PBEsol run on cubic GaSb, uniaxial [111] strain of -1.5% (remark: without LO-TO splitting) finished: maximum zone-center phonon frequency (no LO-TO splitting) = 226 cm-1; vs experiment: unstrained GaSb (zinc blende, F-43m): highest zone-centre phonon = 225.6 cm⁻¹ (Raman scattering)
SevenNet-l3i5 (machine-learned potential) run on YPb2BiO6 in Fm-3m (remark: without LO-TO splitting) finished: maximum zone-center phonon frequency (no LO-TO splitting) = 730 cm-1
r2SCAN run on In2GaAs3 in Imm2, on the lattice of In2GaP3 (remark: without LO-TO splitting) finished: maximum zone-center phonon frequency (no LO-TO splitting) = 293 cm-1
PBE+D3 run on InTe in #225, at 3 GPa (remark: without LO-TO splitting) finished: maximum zone-center phonon frequency (no LO-TO splitting) = 99 cm-1
r²SCAN+rVV10 run on HfSiC2 in P-4m2 (remark: without LO-TO splitting) finished: maximum zone-center phonon frequency (no LO-TO splitting) = 775 cm-1
GFN1-xTB (tight binding) run on Si in #12, (001) in-plane biaxial strain of +1.6% (remark: without LO-TO splitting) finished: maximum zone-center phonon frequency (no LO-TO splitting) = 457 cm-1; vs experiment: unstrained Si (diamond cubic, Fd-3m): highest zone-centre phonon = 520 cm⁻¹ (single crystal, micro-Raman)
WC run on α-GeTe in #160, (0001) in-plane biaxial strain of +3% (remark: without LO-TO splitting) finished: maximum zone-center phonon frequency (no LO-TO splitting) = 102 cm-1; vs experiment: unstrained GeTe (rhombohedral, R3m): highest zone-centre phonon = 123 cm⁻¹ (A1 mode, Raman)
PBEsol run on ZrMoN2 in #166 (remark: without LO-TO splitting) finished: maximum zone-center phonon frequency (no LO-TO splitting) = 552 cm-1
PBEsol run on ScLuO3 in #156, (0001) in-plane biaxial strain of +1.6% (remark: without LO-TO splitting) finished: maximum zone-center phonon frequency (no LO-TO splitting) = 548 cm-1
r2SCAN run on SrAuAs in #194, (10-10) in-plane biaxial strain of -1.5% (remark: without LO-TO splitting) finished: maximum zone-center phonon frequency (no LO-TO splitting) = 167 cm-1
r2SCAN run on rock-salt ZrP, at 2.5 GPa (remark: without LO-TO splitting) finished: maximum zone-center phonon frequency (no LO-TO splitting) = 324 cm-1
PBEsol run on C in Ia-3 (remark: without LO-TO splitting) finished: maximum zone-center phonon frequency (no LO-TO splitting) = 1329 cm-1; vs experiment: C (diamond, Fd-3m): highest zone-centre phonon = 1332 cm⁻¹ (single crystal, T2g, Raman)
PET-OMat-S (machine-learned potential) run on TiV3Co4Si4 in #6 (remark: without LO-TO splitting) finished: maximum zone-center phonon frequency (no LO-TO splitting) = 453 cm-1
LDA run on GaAlNAs in P3m1, on the lattice of GaAlNP (remark: doubtful: differences from other cells or methods may come from unequal k-meshes, smearings or other settings; without LO-TO splitting) finished: maximum zone-center phonon frequency (no LO-TO splitting) = 586 cm-1
r2SCAN run on Cu2InScO4 in #164 (remark: without LO-TO splitting) finished: maximum zone-center phonon frequency (no LO-TO splitting) = 737 cm-1
MACE-MPA-0 (machine-learned potential) run on Ti2CO2 in #119, at 4 GPa (remark: doubtful: it relaxed to a cell whose proportions differ from the given one's by over 8%; without LO-TO splitting) finished: maximum zone-center phonon frequency (no LO-TO splitting) = 602 cm-1
GFN1-xTB (tight binding) run on SnSi2 in Imm2 (remark: without LO-TO splitting) finished: maximum zone-center phonon frequency (no LO-TO splitting) = 478 cm-1
RPBE run on ScAlN2 in P4/mmm (remark: without LO-TO splitting) finished: maximum zone-center phonon frequency (no LO-TO splitting) = 604 cm-1
r²SCAN+rVV10 run on lithium formate monohydrate (LiCH3O3) (remark: without LO-TO splitting) finished: maximum zone-center phonon frequency (no LO-TO splitting) = 3485 cm-1
r2SCAN run on InBSbAs in #160 (remark: without LO-TO splitting) finished: maximum zone-center phonon frequency (no LO-TO splitting) = 699 cm-1
WC run on SnSb in #123, uniaxial [110] strain of +0.75% (remark: without LO-TO splitting) finished: maximum zone-center phonon frequency (no LO-TO splitting) = 120 cm-1
PBE run on Pb2CdSe3 in #164 (remark: without LO-TO splitting) finished: maximum zone-center phonon frequency (no LO-TO splitting) = 147 cm-1
PBE run on GeZrN2 in #166 (remark: without LO-TO splitting) finished: maximum zone-center phonon frequency (no LO-TO splitting) = 525 cm-1
GFN1-xTB (tight binding) run on HfSi5N8 in #166 (remark: without LO-TO splitting) finished: maximum zone-center phonon frequency (no LO-TO splitting) = 759 cm-1
PBE+D3(BJ) run on AgSbCl4 in #156 (remark: without LO-TO splitting) finished: maximum zone-center phonon frequency (no LO-TO splitting) = 318 cm-1
PET-OMAD-S+D3(BJ) (machine-learned potential) run on 2H-CuGaO2 in #194 (remark: without LO-TO splitting) finished: maximum zone-center phonon frequency (no LO-TO splitting) = 764 cm-1; vs experiment: CuGaO2 (rhombohedral delafossite, R-3m): highest zone-centre phonon = 729 cm⁻¹ (Raman spectroscopy)
PET-MAD-S 1.6 (machine-learned potential) run on Pb2InN in #63 (remark: without LO-TO splitting) finished: maximum zone-center phonon frequency (no LO-TO splitting) = 304 cm-1
r²SCAN+D3(BJ)-ATM run on InGa3Te2Se2 in #156 (remark: without LO-TO splitting) finished: maximum zone-center phonon frequency (no LO-TO splitting) = 289 cm-1
GFN1-xTB (tight binding) run on fluorite-type CoSi2 in Fm-3m, -1.6% biaxial strain in the (001) plane (remark: without LO-TO splitting) finished: maximum zone-center phonon frequency (no LO-TO splitting) = 350 cm-1
optB88-vdW run on Zn2AsBr in #160, +0.75% shear, axes [0001] and [1-100] (remark: without LO-TO splitting) finished: maximum zone-center phonon frequency (no LO-TO splitting) = 265 cm-1
SevenNet-l3i5 (machine-learned potential) run on Pd2Ni2GeSi3 in #6 (remark: without LO-TO splitting) finished: maximum zone-center phonon frequency (no LO-TO splitting) = 366 cm-1
r2SCAN run on ordered Sn0.5Ge0.5O2 in #65, uniaxial [010] strain of +1.2% (remark: without LO-TO splitting) finished: maximum zone-center phonon frequency (no LO-TO splitting) = 795 cm-1